M06-HF predicts that monoclinic SrBiO$_{3}$ ((010) biaxial strain, ε = +3%) has a calculated direct band gap of 7.593 eV and a median energy of optical transitions of 12.66 eV.
DD-r2SCANH predicts that SrNb$_{2}$O$_{6}$ (P-31m) has a calculated direct band gap of 6.298 eV. In experiments on SrNb2O6 (P21/c), the band gap is 4.18 eV (powder, UV-vis diffuse reflectance absorption edge).
r2SCAN+D3(BJ) predicts that Y$_{2}$CAt$_{2}$ (P-3m1) has a calculated direct band gap of 1.163 eV.
r2SCAN+D3(BJ) predicts that TlGeBiI$_{6}$ (P312) has a calculated direct band gap of 2.164 eV.
rev-vdW-DF2 gives H$_{4}$PdO$_{2}$I$_{2}$ (Pmna) (at 2.5 GPa) a calculated direct band gap of 0.466 eV.
DFT-HSE06 predicts that alpha-cristobalite GeO$_{2}$ (P4$_{1}$2$_{1}$2) has a calculated direct band gap of 5.499 eV, a polycrystalline shear modulus in the Voigt-Reuss-Hill approximation of 26.60 GPa, a modulus of elasticity (Hill average) of 54.34 GPa, a C$_{11}$ of 47.02 GPa, a C$_{12}$ of 2.28 GPa and a C$_{13}$ of 7.39 GPa. Experimentally, GeO2 (amorphous, vitreous) has a shear modulus of 18.1 GPa (298 K) and a Young's modulus of 45 GPa (77 K). Experimentally, GeO2 (rutile, P42/mnm) has a band gap of 4.68 eV.
r2SCAN+D3(BJ) gives C$_{4}$H$_{4}$Cl$_{2}$HgN$_{2}$O (P2$_{1}$/c) (at 4.5 GPa) a calculated direct band gap of 3.180 eV.
DFT-HSE06 gives In$_{3}$Al$_{3}$P$_{2}$Sb$_{3}$As (P1) a calculated direct band gap of 1.100 eV.